orthorhombic CoGeNiSi (No. 31), (001) plane strained biaxially by -2.4%
functional: PET-OMat-S (machine-learned potential)
volume: 12.4 Å³/atom

hexagonal Pt6Si2Ti (No. 174)
functional: DFT (PBE)
volume: 15.3 Å³/atom

rhombohedral C2SnTi (No. 166)
functional: DFT (PBE)
volume: 12.1 Å³/atom

SiGe5N8 (I-4)
functional: PET-OMAD-S (machine-learned potential)
volume: 11.0 Å³/atom

orthorhombic AsCd3Sb (No. 67)
functional: DFT (PBEsol)
volume: 27.4 Å³/atom

berthierite (FeS4Sb2) (No. 62), external pressure of 4 GPa
functional: DFT (PBEsol)
volume: 17.9 Å³/atom
observed: FeS4Sb2 (Pnma) at ambient pressure: volume = 21.77 Å³/atom (diffraction)

GaB7N4P4 (Pmm2)
functional: PET-MAD-S 1.6+D3(BJ) (machine-learned potential)
volume: 12.7 Å³/atom

orthorhombic In3Ni2Pd (No. 65)
functional: DFT (PBEsol)
volume: 17.8 Å³/atom

CuInW2O8 (P2)
functional: PET-OMAD-S+D3(BJ) (machine-learned potential)
volume: 11.3 Å³/atom
observed: CuInW2O8 (C2/c): volume = 11.68 Å³/atom (diffraction)

tetragonal ordered Ga0.5Al0.5P (No. 115)
functional: GFN1-xTB (tight binding)
volume: 21.9 Å³/atom

tetragonal ordered Mg0.5Hg0.5S (No. 115), (001) plane strained biaxially by -3.6%
functional: DFT (PBEsol)
volume: 23.4 Å³/atom

hexagonal ordered Ta0.5Nb0.5Co3 (No. 187)
functional: PET-OMat-S (machine-learned potential)
volume: 12.0 Å³/atom